DFT results

Crystal	Space group	expt.	Method	Result
CdS	Pm-3n	CdS (wurtzite, P63mc): band gap = 2.45 eV	DFT-HSE06	calculated smallest direct gap 2.30 eV
monoclinic MgC4O4	C2/m	-	DFT-r2SCAN	enthalpy of formation -1.1 eV per atom
tetragonal TlZnGaSe4	I-4	-	DFT-r2SCAN	DOS effective mass of electrons mde 0.15 m0; smallest principal value of the conduction-band effective mass tensor 0.12 m0; m*e along the heaviest axis 0.26 m0; energy of the next band above the CBM at the same k-point, relative to the CBM 1.78 eV; r2SCAN DOS effective mass of holes 1.30 m0; hole effective mass in the lightest direction 0.62 m0
tetragonal Ba2ScHO3	I4mm	-	DFT-r2SCAN	magnetization M 0.0 Bohr magnetons per atom
YNi	Cmcm	-	phonons alone in PBEsol, at 300 K	electron MFP at 300 K 6.2 nm
rhombohedral ScGaP2S6	R3	-	r²SCAN+rVV10	magnetization M 0.0 Bohr magnetons per atom
RbRhP	P4/nmm	-	r²SCAN+rVV10	enthalpy of formation -0.7 eV per atom
BaSrTh2N4	R-3m	-	r²SCAN+rVV10	mean atomic volume 19 Å3/atom
orthorhombic NaAuSe	Cmcm	-	r²SCAN+rVV10	mean atomic volume 24 Å3/atom
rhombohedral Ge2TeI2	R3m	-	vdW-DF-cx	magnetization M 0.0 Bohr magnetons per atom
hexagonal CaCuGe	P-6m2	-	DFT-r2SCAN	density 4.89 g/cm3; signed distance to the hull of all other phases (positive above) 21 meV atom⁻¹; E_coh per atom 3.78 eV per atom; total density of states (TDOS) at EF 0.36 per eV per atom
tetragonal HgPtS2	I4_1/a	-	r²SCAN+rVV10	magnetization M 0.0 Bohr magnetons per atom
trigonal Rb2OTe	P31m	-	r²SCAN with independent particles and HSE06's gap, where absorption reaches 1 per μm	E(α = 1 μm⁻¹) 3.24 eV
hexagonal RhAs	P6_3/mmc	RhAs (Pnma): volume = 15.09 Å³/atom (diffraction)	a learned potential, on a structure that the potential relaxed and DFT didn't	MLIP-relaxed volume (no DFT relaxation) 15.84 Å3/atom; formation energy from a machine-learning potential on its own relaxed structure without DFT relaxation -0.447 eV per atom; machine-learned force field energy above the hull of competing phases (MLFF-optimised geometry, not optimised by DFT) 94 meV atom⁻¹
LaBi2SbO6	Cmc21	-	DFT-PBEsol	mean atomic volume 15 Å3/atom
monoclinic Hg2BOF3	Pm	-	r²SCAN+rVV10	density 6.74 g/cm3; E_coh per atom 3.89 eV per atom